Computed values

| Crystal | Space group | experiment | Functional | Result |
|---|---|---|---|---|
| IrRhSc$_2$ | P4/mmm, tetragonal | - | r2SCAN meta-GGA | unscreened plasma energy of free electrons 3.59 eV; least unscreened plasma energy over polarisations 3.44 eV; lowest plasmon 11.24 eV; plasmonic quality −ε1/ε2 at 633 nm 0.75; sunlight absorbed by an opaque piece 39 %; daylight through a 10 nm film 44 % |
| Cu$_3$MgY$_3$ | Cmcm, orthorhombic | - | r2SCAN meta-GGA | unscreened plasma energy of free electrons 3.34 eV; least unscreened plasma energy over polarisations 2.18 eV; lowest plasmon 12.56 eV; plasmonic quality −ε1/ε2 at 633 nm 1.0; sunlight absorbed by an opaque piece 33 %; daylight through a 10 nm film 40 % |
| AgCaO$_2$ | Cmmm, orthorhombic | - | r2SCAN meta-GGA | unscreened plasma energy of free electrons 2.63 eV; least unscreened plasma energy over polarisations 1.86 eV; lowest plasmon 3.12 eV; width of clear window above plasmon 0.00 eV; plasmonic quality −ε1/ε2 at 633 nm 0.72; sunlight absorbed by an opaque piece 53 % |
| InZr$_4$MgN$_2$ | P$\bar{6}$m2, hexagonal | - | r2SCAN meta-GGA | unscreened plasma energy of free electrons 2.82 eV; least unscreened plasma energy over polarisations 2.40 eV; lowest plasmon 14.27 eV; sunlight absorbed by an opaque piece 45 %; daylight through a 10 nm film 24 %; width of hyperbolic range 0.00 eV |
| Pt8ZnAl2 | C2/m | - | r2SCAN meta-GGA | unscreened plasma energy of free electrons 3.59 eV; least unscreened plasma energy over polarisations 3.28 eV; plasmonic quality −ε1/ε2 at 633 nm 0.31; sunlight absorbed by an opaque piece 35 %; daylight through a 10 nm film 20 %; width of hyperbolic range 0.00 eV |
| ZnPtHf$_2$ | Amm2, orthorhombic | - | r2SCAN meta-GGA | unscreened plasma energy of free electrons 3.85 eV; least unscreened plasma energy over polarisations 3.15 eV; lowest plasmon 14.73 eV; sunlight absorbed by an opaque piece 43 %; daylight through a 10 nm film 26 %; width of hyperbolic range 0.00 eV |
| AlRh$_3$Y$_2$ | R$\bar{3}$m, rhombohedral | - | r2SCAN meta-GGA | unscreened plasma energy of free electrons 4.10 eV; least unscreened plasma energy over polarisations 3.43 eV; lowest plasmon 11.75 eV; sunlight absorbed by an opaque piece 41 %; daylight through a 10 nm film 19 %; width of hyperbolic range 0.00 eV |
| GaTi$_2$N | P6$_3$/mmc, hexagonal | - | r2SCAN meta-GGA | unscreened plasma energy of free electrons 3.77 eV; least unscreened plasma energy over polarisations 3.60 eV; lowest plasmon 15.84 eV; sunlight absorbed by an opaque piece 45 %; daylight through a 10 nm film 19 %; width of hyperbolic range 0.00 eV |
| Zn$_2$Rh$_2$CoFeTa$_2$ | P$\bar{4}$m2, tetragonal | - | r2SCAN meta-GGA | unscreened plasma energy of free electrons 3.46 eV; lowest plasmon 16.23 eV; sunlight absorbed by an opaque piece 48 %; daylight through a 10 nm film 19 %; width of hyperbolic range 0.00 eV; mean interband ε2 from 800 to 2500 nm 27 |
| Ga$_2$Zn$_2$La$_2$Sr | R$\bar{3}$m, rhombohedral | - | r2SCAN meta-GGA | unscreened plasma energy of free electrons 1.79 eV; least unscreened plasma energy over polarisations 1.35 eV; lowest plasmon 11.90 eV; sunlight absorbed by an opaque piece 41 %; daylight through a 10 nm film 13 %; width of hyperbolic range 0.00 eV |
| Zn$_8$Pd$_3$Y$_3$ | Immm, orthorhombic | - | r2SCAN meta-GGA | unscreened plasma energy of free electrons 4.08 eV; least unscreened plasma energy over polarisations 3.22 eV; lowest plasmon 13.08 eV; plasmonic quality −ε1/ε2 at 633 nm 0.68; sunlight absorbed by an opaque piece 32 %; daylight through a 10 nm film 28 % |
| Bi$_2$Pt$_2$Sr | P4/nmm, tetragonal | - | r2SCAN+rVV10 | unscreened plasma energy of free electrons 3.95 eV; least unscreened plasma energy over polarisations 2.30 eV; lowest plasmon 11.86 eV; plasmonic quality −ε1/ε2 at 633 nm 0.18; sunlight absorbed by an opaque piece 43 %; daylight through a 10 nm film 35 % |
| CuPdRhHf | F$\bar{4}$3m, cubic | - | r2SCAN meta-GGA | unscreened plasma energy of free electrons 4.28 eV; lowest plasmon 12.85 eV; plasmonic quality −ε1/ε2 at 633 nm 0.10; sunlight absorbed by an opaque piece 43 %; daylight through a 10 nm film 28 %; mean interband ε2 from 800 to 2500 nm 32 |
| PtTe2 | R-3m | PtTe2 (P-3m1): plasma energy 3.43 eV (in the basal plane, 10 K, Drude-Lorentz fit to infrared conductivity) | r2SCAN+rVV10 | unscreened plasma energy of free electrons 2.68 eV; least unscreened plasma energy over polarisations 2.63 eV; lowest plasmon 18.66 eV; interband onset 0.35 eV; sunlight absorbed by an opaque piece 52 %; daylight through a 10 nm film 21 % |
| WTi$_2$Zr | P4/mmm, tetragonal | - | r2SCAN meta-GGA | unscreened plasma energy of free electrons 4.95 eV; least unscreened plasma energy over polarisations 4.04 eV; lowest plasmon 18.66 eV; plasmonic quality −ε1/ε2 at 633 nm 0.15; sunlight absorbed by an opaque piece 39 %; daylight through a 10 nm film 23 % |
| Pd$_2$LaLi$_6$ | P4/mmm, tetragonal | - | r2SCAN meta-GGA | unscreened plasma energy of free electrons 4.14 eV; least unscreened plasma energy over polarisations 3.88 eV; lowest plasmon 7.55 eV; plasmonic quality −ε1/ε2 at 633 nm 1.2; sunlight absorbed by an opaque piece 31 %; daylight through a 10 nm film 51 % |
| Al$_3$ZnAg$_4$La$_2$ | P$\bar{4}$m2, tetragonal | - | r2SCAN meta-GGA | unscreened plasma energy of free electrons 4.17 eV; least unscreened plasma energy over polarisations 3.55 eV; lowest plasmon 11.55 eV; plasmonic quality −ε1/ε2 at 633 nm 0.33; sunlight absorbed by an opaque piece 35 %; daylight through a 10 nm film 33 % |
| Sn$_3$Pd$_5$ | Cmmm, orthorhombic | - | r2SCAN meta-GGA | unscreened plasma energy of free electrons 5.59 eV; least unscreened plasma energy over polarisations 4.86 eV; lowest plasmon 12.88 eV; plasmonic quality −ε1/ε2 at 633 nm 0.31; sunlight absorbed by an opaque piece 38 %; daylight through a 10 nm film 31 % |
| Al$_2$AgPtTi$_2$ | P$\bar{6}$m2, hexagonal | - | r2SCAN meta-GGA | unscreened plasma energy of free electrons 3.68 eV; least unscreened plasma energy over polarisations 3.07 eV; lowest plasmon 15.84 eV; plasmonic quality −ε1/ε2 at 633 nm 0.03; sunlight absorbed by an opaque piece 46 %; daylight through a 10 nm film 28 % |
| Au$_8$Ag$_4$Ba | I4/mmm, tetragonal | - | r2SCAN meta-GGA | unscreened plasma energy of free electrons 4.66 eV; least unscreened plasma energy over polarisations 4.54 eV; plasmonic quality −ε1/ε2 at 633 nm 1.1; sunlight absorbed by an opaque piece 30 %; daylight through a 10 nm film 38 %; width of hyperbolic range 0.00 eV |
| Ca2Pd4Ga3Al | P-4m2 | - | r2SCAN meta-GGA | unscreened plasma energy of free electrons 4.73 eV; least unscreened plasma energy over polarisations 4.24 eV; lowest plasmon 11.22 eV; plasmonic quality −ε1/ε2 at 633 nm 1.4; sunlight absorbed by an opaque piece 27 %; daylight through a 10 nm film 39 % |
| GaPt$_4$MgSc$_2$ | R$\bar{3}$m, rhombohedral | - | r2SCAN meta-GGA | unscreened plasma energy of free electrons 6.11 eV; lowest plasmon 12.36 eV; plasmonic quality −ε1/ε2 at 633 nm 1.8; sunlight absorbed by an opaque piece 29 %; daylight through a 10 nm film 56 %; width of hyperbolic range 0.00 eV |
| Zr$_4$GeTe$_4$ | C2/m, monoclinic | - | r2SCAN+rVV10 | unscreened plasma energy of free electrons 2.27 eV; least unscreened plasma energy over polarisations 1.19 eV; lowest plasmon 17.34 eV; sunlight absorbed by an opaque piece 56 %; daylight through a 10 nm film 33 %; width of hyperbolic range 0.45 eV |
| Pd3Au2Sn8 | Cmmm | - | r2SCAN meta-GGA | unscreened plasma energy of free electrons 5.62 eV; least unscreened plasma energy over polarisations 5.52 eV; lowest plasmon 12.69 eV; plasmonic quality −ε1/ε2 at 633 nm 1.1; sunlight absorbed by an opaque piece 25 %; daylight through a 10 nm film 28 % |